Simulation summary

Na2Eu2Ti3O10 (I4/mmm)
functional: the Hubbard-I limit (on PBEsol, with multiplets scaled to measurement)
energy to transfer an electron from the filled bands into the 4f shell: 2.08 eV
Hubbard-I lanthanide valency: 3

Cu$_{2}$GdO$_{4}$Cl (P4/mmm, #123)
functional: r2SCAN
V/N: 14.7 Å³/atom

Pb$_{3}$Cs$_{2}$S$_{4}$ (C2/c, #15)
functional: HSE06
theoretical lowest direct bandgap: 2.20 eV

Lu$_{2}$S$_{3}$ (Pnma, #62)
functional: r2SCAN
magnetic moment per atom: 0.00 μB/atom

Lu$_{3}$O$_{4}$Br (P4/mmm, #123)
functional: PBE
ΔH$_{f}$: -3.08 eV per atom

AuCsF$_{6}$ (F$\bar{4}$3m, #216)
functional: r2SCAN
shear modulus: 1 GPa
Young's modulus (Y): 4 GPa

C15 Ir$_{2}$Np
functional: r2SCAN
density ρ: 19.04 g/cm^3
ΔE vs. competing phases: -106 meV atom⁻¹
cohesive energy of the solid: 6.92 eV per atom
Fermi-level density of states: 1.17 per eV per atom

MnCd$_{3}$Te$_{4}$ (I$\bar{4}$2m, #121)
functional: r2SCAN+rVV10
density ρ: 5.56 g/cm^3
ΔE vs. competing phases: 7 meV atom⁻¹
cohesive energy of the solid: 2.70 eV per atom

MnZn$_{3}$Te$_{4}$ (P$\bar{4}$3m, #215)
functional: r2SCAN+rVV10
V/N: 28.9 Å³/atom

FeRhIr (Cmcm)
functional: r2SCAN
V/N: 13.5 Å³/atom

Au$_{2}$P$_{5}$ (C2/m, #12)
functional: r2SCAN
ΔH$_{f}$: -0.12 eV per atom

wurtzite-stannite HgAg$_{2}$GeS$_{4}$
functional: r2SCAN+rVV10
incompressibility: 62 GPa

K5Na3S4 (P-42m)
functional: HSEsol
theoretical lowest direct bandgap: 3.37 eV
density ρ: 1.88 g/cm^3
ΔE vs. competing phases: 51 meV atom⁻¹

Au$_{2}$NaKO$_{4}$ (P2/m, #10)
functional: HSE06
theoretical band gap: 2.91 eV

WGaGdO$_{6}$ (P321, #150)
functional: r2SCAN+U
remark: the magnetic order is undecided
site magnetic moment (max.): 6.84 μ_B
net magnetization: 0.75 T
FM stabilisation energy against the most favourable competing order: 0.0 meV per magnetic atom

AuTlRb$_{2}$S$_{2}$ (C2/c, #15)
functional: r2SCAN+rVV10
shear modulus: 5 GPa
Young's modulus (Y): 14 GPa

Be$_{6}$Ca (Pm$\bar{3}$m, #221)
functional: PBE
V/N: 16.8 Å³/atom

CaSrSi (Pnma, #62)
functional: DD-RSH-CAM with spin-orbit coupling
theoretical DD-RSH-CAM E$_{g}$(min. direct) − E$_{g}$(fundamental): 0.02 eV

Sc4Rh7Ge6 (Im-3m)
functional: r2SCAN
density ρ: 8.28 g/cm^3
ΔE vs. competing phases: -69 meV atom⁻¹
cohesive energy of the solid: 5.54 eV per atom
Fermi-level density of states: 0.44 per eV per atom
expt.: density = 8.269 g/cm³ (U4Re7Si6 type, 293 K)

MoMnO$_{4}$ (I4$_{1}$/a, #88)
functional: r2SCAN+U
site magnetic moment (max.): 4.37 μ_B
net magnetization: 0.00 T
FM stabilisation energy against the most favourable competing order: -3 meV per magnetic atom

CeLa$_{2}$O$_{5}$ (Pnma, #62)
functional: r2SCAN
V/N: 17.2 Å³/atom

SnMg$_{2}$P$_{2}$Te (I$\bar{4}$m2, #119)
functional: r2SCANh
V/N: 27.3 Å³/atom

CdI2-type PdTe$_{2}$
functional: vdW-DF-cx
magnetic moment per atom: 0.00 μB/atom

NaBF$_{4}$ (I$\bar{4}$, #82)
functional: PBE
shear modulus: 1 GPa
Young's modulus (Y): 2 GPa

Na4CoO4 (Cmcm)
functional: r2SCAN+U
site magnetic moment (max.): 3.03 μ_B
net magnetization: 0.00 T
FM stabilisation energy against the most favourable competing order: -16.2 meV per magnetic atom

CsTlH2 (Cmcm)
functional: r2SCAN
magnetic moment per atom: 0.00 μB/atom

SiBPO$_{6}$ (P2$_{1}$2$_{1}$2$_{1}$, #19), start: r²SCAN
functional: GW (G₀W₀@r2SCAN)
theoretical band gap: 10.54 eV

AgCaP (P6$_{3}$/mmc, #194)
functional: HSE06
ΔH$_{f}$: -0.81 eV per atom

TiU$_{3}$Sb$_{5}$ (P6$_{3}$/mcm, #193)
functional: r2SCAN+rVV10
magnetic moment per atom: 0.91 μB/atom

Mg$_{3}$SiTe (P4/nmm, #129)
functional: r2SCAN
theoretical lowest direct bandgap: 1.20 eV

Na$_{2}$C$_{2}$ (Cmce, #64)
functional: r2SCAN
magnetic moment per atom: 0.00 μB/atom

K2CdZnP2 (Ibam)
functional: r2SCAN+rVV10
V/N: 23.6 Å³/atom